Simulation summary

## Rb3TeH in Pm-3m
r²SCAN results
remark: without LO-TO splitting
highest phonon wavenumber at q = 0 (without LO–TO splitting): 656 cm⁻¹

## Ge4Si3C in Pm, -1.2% biaxial strain in the (100) plane
PET-OMat-S (machine-learned potential) results
remark: without LO-TO splitting
highest phonon wavenumber at q = 0 (without LO–TO splitting): 588 cm⁻¹

## BCl3 in P63/m, at 3 GPa
PBEsol+D3(BJ) results
remark: without LO-TO splitting
highest phonon wavenumber at q = 0 (without LO–TO splitting): 936 cm⁻¹

## LaRu2Si2N in I4/mmm, +3% uniaxial strain along [110]
PBEsol results
remark: without LO-TO splitting
highest phonon wavenumber at q = 0 (without LO–TO splitting): 992 cm⁻¹

## YSc5Al4 in P4/mmm
PBEsol results
remark: without LO-TO splitting
highest phonon wavenumber at q = 0 (without LO–TO splitting): 289 cm⁻¹

## titanium platinum silicide TiPtSi in Pnma
PET-OMAD-S (machine-learned potential) results
remark: without LO-TO splitting
highest phonon wavenumber at q = 0 (without LO–TO splitting): 435 cm⁻¹

## In3Ga4P4As3 in R3m
PET-OMat-S (machine-learned potential) results
remark: without LO-TO splitting
highest phonon wavenumber at q = 0 (without LO–TO splitting): 345 cm⁻¹

## Ti-Pt-Al compound TiPtAl in P63/mmc
PET-MAD-S 1.6 (machine-learned potential) results
remark: without LO-TO splitting
highest phonon wavenumber at q = 0 (without LO–TO splitting): 335 cm⁻¹

## magnesium iron fluoride MgFeF6 in R-3, +2.4% biaxial strain in the (0001) plane
r²SCAN results
remark: without LO-TO splitting
highest phonon wavenumber at q = 0 (without LO–TO splitting): 619 cm⁻¹

## cesium indium tungsten oxide CsInW2O8 in P-3m1
r²SCAN results
remark: without LO-TO splitting
highest phonon wavenumber at q = 0 (without LO–TO splitting): 1018 cm⁻¹

## ordered In0.75Al0.25Sb0.75As0.25 in Cm, -1.5% uniaxial strain along [100]
r²SCAN results
remark: without LO-TO splitting
highest phonon wavenumber at q = 0 (without LO–TO splitting): 325 cm⁻¹

## ordered GdCuGe0.5Sn0.5 in P-6m2
r²SCAN results
remark: without LO-TO splitting
highest phonon wavenumber at q = 0 (without LO–TO splitting): 235 cm⁻¹

## SiTe2 in Ibam, +1.5% biaxial strain in the (001) plane, other dimensions held
vdW-DF3-opt1 results
remark: without LO-TO splitting
highest phonon wavenumber at q = 0 (without LO–TO splitting): 394 cm⁻¹

## Br3F in Cmc21, at 2 GPa
LDA results
remark: without LO-TO splitting
highest phonon wavenumber at q = 0 (without LO–TO splitting): 331 cm⁻¹

## yttrium cobalt fluoride YCoF6 in R-3
r²SCAN results
remark: doubtful: the run may have ended in a false, metastable or unconverged electronic or spin state; without LO-TO splitting
highest phonon wavenumber at q = 0 (without LO–TO splitting): 603 cm⁻¹

## ordered Ba0.5Sr0.5PtO3 in Amm2
PBEsol results
remark: without LO-TO splitting
highest phonon wavenumber at q = 0 (without LO–TO splitting): 620 cm⁻¹

## calcium magnesium sulfide CaMgS2 in Cmcm
PET-OMAD-S+D3(BJ) (machine-learned potential) results
remark: without LO-TO splitting
highest phonon wavenumber at q = 0 (without LO–TO splitting): 389 cm⁻¹

## ordered Ga0.5Al0.5P in Pmm2
PBEsol results
remark: without LO-TO splitting
highest phonon wavenumber at q = 0 (without LO–TO splitting): 448 cm⁻¹

## LaHfSbO6 in P312
r²SCAN results
remark: without LO-TO splitting
highest phonon wavenumber at q = 0 (without LO–TO splitting): 660 cm⁻¹

## NiPt5Fe2 in I4/mmm, -3.6% biaxial strain in the (001) plane
EAM (force field) results
remark: without LO-TO splitting
highest phonon wavenumber at q = 0 (without LO–TO splitting): 227 cm⁻¹

## barium gallium antimonide BaGaSb in P3m1
LDA results
remark: without LO-TO splitting
highest phonon wavenumber at q = 0 (without LO–TO splitting): 170 cm⁻¹

## CaRuO4 in I41/a
r²SCAN results
remark: without LO-TO splitting
highest phonon wavenumber at q = 0 (without LO–TO splitting): 835 cm⁻¹

## LaTaAsO in P4/nmm
r²SCAN results
remark: without LO-TO splitting
highest phonon wavenumber at q = 0 (without LO–TO splitting): 442 cm⁻¹

## HfRh2Al in Fm-3m
HSE06 results
remark: without LO-TO splitting
highest phonon wavenumber at q = 0 (without LO–TO splitting): 265 cm⁻¹

## TaNiB4 in Cmmm
PET-OMat-S (machine-learned potential) results
remark: without LO-TO splitting
highest phonon wavenumber at q = 0 (without LO–TO splitting): 1046 cm⁻¹

## D022 NbAl3 in I4/mmm, -1.5% uniaxial strain along [100]
r²SCAN results
remark: without LO-TO splitting
highest phonon wavenumber at q = 0 (without LO–TO splitting): 373 cm⁻¹

## In3GaSbAs3 in Amm2, +2.4% biaxial strain in the (100) plane
r²SCAN results
remark: without LO-TO splitting
highest phonon wavenumber at q = 0 (without LO–TO splitting): 215 cm⁻¹

## ordered TiPtNiIn0.5Al0.5 in P-4m2, at 9 GPa
MACE-MPA-0 (machine-learned potential) results
remark: without LO-TO splitting
highest phonon wavenumber at q = 0 (without LO–TO splitting): 351 cm⁻¹

## Ni4TeS3 in Pm, -0.75% uniaxial strain along [100]
rVV10 results
remark: without LO-TO splitting
highest phonon wavenumber at q = 0 (without LO–TO splitting): 335 cm⁻¹

## chalcopyrite ZnGeAs2 in I-42d, +3.6% biaxial strain in the (001) plane, other dimensions held
PET-OMAD-S (machine-learned potential) results
remark: without LO-TO splitting
highest phonon wavenumber at q = 0 (without LO–TO splitting): 245 cm⁻¹
observed: unstrained ZnGeAs2 (I-42d): highest zone-centre phonon = 276 cm⁻¹ (room-temperature micro-Raman)

## ordered Cu2ZnSnSe3.5S0.5 in P1
r²SCAN results
remark: without LO-TO splitting
highest phonon wavenumber at q = 0 (without LO–TO splitting): 307 cm⁻¹

## GaAl3BAs5 in R3m, -1.5% biaxial strain in the (0001) plane
PBEsol results
remark: without LO-TO splitting
highest phonon wavenumber at q = 0 (without LO–TO splitting): 634 cm⁻¹